Compound	Space group	System	measured	Functional	Remark	E_vac − E_VBM [eV]
PdF4 (palladium(IV) fluoride)	I41md	(100)-oriented surface, 6.6 Å thin film	-	DFT (PBE)	-	8.71
ZrSiC2(10-10) slab	P63mc	5.7 Å thin film	-	DFT (PBEsol)	-	3.04
In2AlSb2As(11-20) slab	P3m1	6.6 Å thin film	-	DFT-LDA	-	4.99
Li3Cl2I(110) slab	I4/mmm	5.5 Å thin film	-	DFT (PBEsol)	-	6.72
ordered MoSe1.75S0.25	-	neutral V_Se center (site 1 of 3) in a sheet, 36 atoms per supercell	-	DFT (PBEsol)	doubtful	5.40
MoO3-II	P21/m	sheet, 2 layers	MoO3 (Pnma): ionisation energy = 9.5 eV	r2SCAN meta-GGA	-	8.84
In4Ga4Se3STe4	-	sheet	-	DFT-LDA	doubtful	5.57
Sb2Se2Te	R3m	sheet, 3-layer-thick film	-	DFT-LDA	doubtful	4.42
PbCaO2	Pmma	(100) surface, 9.8 Å film	-	RPBE+D3	-	3.23
CdSnP2 (cadmium tin diphosphide)	R3m	(11-20)-oriented surface, 4.2 Å thin film	-	DFT (PBE)	-	5.53
NaCl-type calcium monotelluride(110) slab	-	20.0 Å thin film	-	HSE06 hybrid DFT	-	4.76
ordered Zn0.5Hg0.5Te(11-20) slab	R3m	6.8 Å thin film	-	DFT (PBE)	-	5.12
ZnSiN2	R3m	(11-20) surface, 9.2 Å film	-	HSE03	-	6.04
3C-carborundum(110) slab	F-43m	4.6 Å thick hydrogen-passivated film	-	SCAN	-	5.43
stishovite (silicon(IV) oxide)	P42/mnm	(100)-oriented surface, 10.5 Å thin film	SiO2 (amorphous): ionisation energy = 9.4 eV	r2SCAN+rVV10	-	9.10
wurtzite gallium mononitride(10-10) slab	-	11.0 Å thin film	GaN (P63mc): ionisation energy = 7.5 eV (p-type; sum of electron affinity and band gap)	DFT-LDA	-	5.94
GeTe	-	sheet	-	revPBE	-	4.11
alpha-germanium(II) selenide	Pnma	sheet, 2-layer-thick film	GeSe (orthorhombic (GeS-type, Pnma)): ionisation energy = 5.47 eV (photoemission)	DFT (PBE)	-	4.50
InN (indium mononitride)	F-43m	(110)-oriented surface, 7.1 Å thin film	-	revPBE+D3(BJ)	-	5.15
wurtzite aluminium nitride(10-10) slab	-	8.1 Å thin film	AlN (P63mc): ionisation energy = 9.5 eV (air-exposed epitaxial film, unchanged after sputter and anneal, synchrotron ARUPS)	HSE06@PBE	-	6.56
ordered InP0.5Sb0.5(11-20) slab	R3m	6.6 Å thin film	-	DFT (PBEsol)	-	4.87
ordered Sr0.5Ca0.5H2(010) slab	Pmc21	13.9 Å thin film	-	BLYP+D3(BJ)	-	3.67
ε-FeSi	P213	(001) surface, 4.5 Å film	-	DFT (PBEsol)	doubtful	4.79
Ga3AlP2As2(010) slab	Cm	9.8 Å thin film	-	DFT (PBEsol)	-	5.20